MoGeSi (#123), (001) in-plane biaxial strain of +1.5%
functional: MS2
calculated band gap: 0.00 eV

GaAs (P63/mmc)
functional: r²SCAN
volume: 19.1 Å³/atom
experimental value: GaAs (F-43m): volume = 22.59 Å³/atom (diffraction)